Crystal	Space group	System	Method	Remark	Result	lab value
Nb₃P	I4̄, No. 82	-	r²SCAN	-	formation energy per atom -0.7 eV per atom	-
alpha-La₂W₂O₉	-	-	r²SCAN	-	cell volume per atom 13 Å³/atom	volume 13.37 Å³/atom (293 K, diffraction)
Tm₂InTe(101̄4) surface	R3̄m, No. 166	-	r²SCAN	-	surface formation energy 0.7 J m-2	-
NbMoB(130) surface	Cmcm, No. 63	-	GGA-PBEsol	-	workfunction 4.1 eV	-
Zr₃O₃N₂	Cmcm, No. 63	-	HSE06	-	computed min. direct gap 4.21 eV	-
CuHg₂BSe₄	I4̄, No. 82	Oᵢ	the study of a defect (r²SCAN, against HSE06's band edges)	-	defect formation energy at mid-gap under the most favorable growth conditions 2.78 eV; interstitial E_f at EF = Eg/2 (elemental chemical potential) -1.21 eV	-
HfMoAl(011) surface	Amm2, No. 38	-	r²SCAN	-	surface formation energy 2.3 J m-2	-
BaCa2Si3O9	P-1	-	DD-RSH-CAM with spin-orbit coupling	-	computed minimum direct energy gap less the fundamental gap with the dielectric-dependent range-separated hybrid DD-RSH-CAM 0.00 eV	-
Gd₃Y₅O₁₂	P1, No. 1	Beᵢ	r²SCAN	with the framework broken	binding energy (BE) of one additional Be atom -2.01 eV	-
Cu₂Ga₂TeS₃(101) surface	C2, No. 5	-	RPBE	-	RPBE adsorption energy of C 4.13 eV	-
ScSbS₃	R3̄m, No. 166	-	r²SCAN+D4	-	density 3.78 g/cm3; E_compound − E_competing phases 91 meV/atom	-
Ta₆W(325̄1) surface	R3̄, No. 148	-	r²SCAN+rVV10	-	surface formation energy 3.2 J m-2	-
ScIrAs	P6̄2m, No. 189	-	r²SCAN	-	magnetic moment 0.0 μB per atom	-
ScAl3N4	Cm	Si on N's site	r²SCAN, against HSE06's band edges	-	defect PL peak position 2.11 eV; classical capture barrier 1.82 eV	-
TiCo₂Be	Fm3̄m, No. 225	-	r²SCAN	-	density 6.82 g/cm3; E_compound − E_competing phases -43 meV/atom; cohesive energy per atom 4.83 eV per atom; DOS at EF 0.08 per eV per atom	-
CuMgInTe₃	C222₁, No. 20	-	derived from HSE06, and from the study of doping limits (r²SCAN+rVV10, against HSE06's band edges)	-	energy span from the hole-doping limit to the electron-doping limit 0.70 eV	-